DFT results

Ti5NbN6 (space group C2/m)
functional: DFT-PBEsol
unit-cell parameter a: 9.940 Å
lattice parameter b: 2.991 Å
c-axis length: 8.477 Å

Ti2Ru3RhAl2 (space group P4/mmm), Mn substituting for Rh (Mn_{Rh}), 1 in 4
functional: DFT-PBEsol
unit-cell parameter a: 3.025 Å
c-axis length: 11.96 Å
average bond length at the dopant site (14 nearest neighbors): 2.795 Å
per-atom volume change ΔV/V0: -0.840 %

AgO4I (space group I-42m), S substituting for I (S_{I}), 1 in 4
functional: r2SCAN+D3(BJ)
unit-cell parameter a: 5.051 Å
average bond length at the dopant site (4 nearest neighbors): 1.486 Å
per-atom volume change ΔV/V0: -5.126 %

MgZn3S2Se2 (space group P3m1)
functional: DFT-PBE
unit-cell parameter a: 3.989 Å
c-axis length: 13.12 Å
ρ: 4.066 g/cm3
nearest-neighbor distance averaged over all atoms: 2.427 Å
smallest interatomic separation: 2.362 Å

fluorite-type MgF2 (space group Fm-3m)
functional: DFT-PBEsol
unit-cell parameter a: 4.924 Å
ρ: 3.466 g/cm3
nearest-neighbor distance averaged over all atoms: 2.132 Å
average distance from Mg to its 8 nearest neighbors: 2.132 Å
measured: MgF2 (P42/mnm): density = 3.18 g/cm³ (Irtran-1)

ordered MoS0.5SeTe0.5 (space group P3m1), Sb substituting for Se (Sb_{Se}) (site 1 of 2), 1 in 8
functional: r2SCAN+D3(BJ)
unit-cell parameter a: 3.346 Å
c-axis length: 13.00 Å
average bond length at the dopant site (3 nearest neighbors): 2.735 Å
per-atom volume change ΔV/V0: 0.594 %

Nb2MnSi6 (space group C222)
functional: DFT-PBE
unit-cell parameter a: 4.628 Å
lattice parameter b: 8.215 Å
c-axis length: 6.531 Å
ρ: 5.474 g/cm3
nearest-neighbor distance averaged over all atoms: 2.520 Å
smallest interatomic separation: 2.508 Å

NaCu2 (space group Fd-3m), Zn substituting for Cu (Zn_{Cu}), 1 in 16
functional: DFT (r2SCAN)
unit-cell parameter a: 7.172 Å
average bond length at the dopant site (6 nearest neighbors): 2.547 Å
per-atom volume change ΔV/V0: 0.880 %

SrCd2As2 (space group P-3m1), Ca substituting for Sr (Ca_{Sr}), 1 in 6
functional: DFT (r2SCAN)
unit-cell parameter a: 4.472 Å
c-axis length: 7.417 Å
average bond length at the dopant site (6 nearest neighbors): 3.128 Å
per-atom volume change ΔV/V0: -0.997 %

ordered SnS1.25Se0.75 (space group R3m)
functional: DFT (r2SCAN)
unit-cell parameter a: 7.498 Å
c-axis length: 18.52 Å

KSbS2 (space group C2/c)
functional: DFT (r2SCAN)
unit-cell parameter a: 8.857 Å
lattice parameter b: 9.195 Å
c-axis length: 6.898 Å
ρ: 3.134 g/cm3
nearest-neighbor distance averaged over all atoms: 2.637 Å
β (conventional cell): 121.9 °
measured: a = 8.75, b = 8.98, c = 6.84 Å (on the paper's own axes), density = 3.19 g/cm³ (direct density measurement)

ordered RuGa0.5Al0.5 (space group P4/mmm)
functional: DFT-PBEsol
unit-cell parameter a: 2.984 Å
c-axis length: 5.961 Å

BC15, nanosheet, middle pair
functional: DFT-PBEsol
unit-cell parameter a: 9.939 Å
height difference Δz between the highest and lowest atoms: 0.000 Å
closest separation of the B atom pair: 2.511 Å

ordered Hf0.5Zr0.5O2 (space group I41/a)
functional: DFT-PBEsol
unit-cell parameter a: 5.054 Å
c-axis length: 10.31 Å
ρ: 8.421 g/cm3
nearest-neighbor distance averaged over all atoms: 2.064 Å

SnGeO4 (space group Cmmm), Cr substituting for Ge, 1 in 4
functional: DFT-PBE
unit-cell parameter a: 6.526 Å
lattice parameter b: 6.630 Å
c-axis length: 3.094 Å
average bond length at the dopant site (6 nearest neighbors): 1.946 Å
per-atom volume change ΔV/V0: -0.016 %

SbPO4 (space group P21/m)
functional: r2SCAN+D3(BJ)
unit-cell parameter a: 4.725 Å
lattice parameter b: 6.743 Å
c-axis length: 5.058 Å
ρ: 4.484 g/cm3
nearest-neighbor distance averaged over all atoms: 1.610 Å
β (conventional cell): 95.06 °
measured: a = 5.103, b = 6.772, c = 4.744 Å (monoclinic layered, 300 K, powder XRD, on the paper's own axes), density = 4.45 g/cm³ (X-ray density)

ordered PtGe0.5Si0.5 (space group P21/m), As substituting for Si (As_{Si}), 1 in 8
functional: DFT-PBEsol
unit-cell parameter a: 5.682 Å
lattice parameter b: 3.667 Å
c-axis length: 6.031 Å
average bond length at the dopant site (8 nearest neighbors): 2.698 Å
per-atom volume change ΔV/V0: 0.986 %

BaThBr6 (space group Pmma), Y substituting for Th, 1 in 4
functional: r2SCAN+D3(BJ)
unit-cell parameter a: 9.497 Å
lattice parameter b: 4.464 Å
c-axis length: 11.75 Å
average bond length at the dopant site (9 nearest neighbors): 3.081 Å
per-atom volume change ΔV/V0: -0.490 %

rhombohedral NaNbO3 (space group R3c)
functional: DFT-PBEsol
unit-cell parameter a: 5.489 Å
c-axis length: 13.70 Å
ρ: 4.566 g/cm3
nearest-neighbor distance averaged over all atoms: 1.998 Å
average distance from Na to its 6 nearest neighbors: 2.479 Å
measured: a = 5.481, c = 13.685 Å (12 K, neutron powder diffraction); NaNbO3 (natroniobite): density = 4.4 g/cm³ (natural mineral, specific gravity)

In2TeP (space group R-3m)
functional: DFT (r2SCAN)
unit-cell parameter a: 4.102 Å
c-axis length: 20.52 Å

hexagonal-diamond Ge (space group P63/mmc), substitutional Sn dopant (Sn_{Ge}), 1 in 36
functional: DFT-PBEsol
unit-cell parameter a: 4.023 Å
c-axis length: 6.636 Å
average bond length at the dopant site (4 nearest neighbors): 2.594 Å
per-atom volume change ΔV/V0: 1.229 %

SiGe (space group P-6m2), Ga substituting for Si (next to 4 Si), 1 in 36
functional: DFT-PBE
unit-cell parameter a: 3.947 Å
c-axis length: 13.06 Å
average bond length at the dopant site (4 nearest neighbors): 2.424 Å
per-atom volume change ΔV/V0: 0.152 %

L12 Ag3Au (space group Pm-3m)
functional: DFT-PBE
unit-cell parameter a: 4.143 Å

alpha-Li3N, under +1% of biaxial strain in the (0001) plane
functional: DFT-PBEsol
unit-cell parameter a: 3.645 Å
c-axis length: 3.845 Å
measured: unstrained Li3N (P6/mmm): a = 3.648, c = 3.875 Å (293 K, powder X-ray diffraction)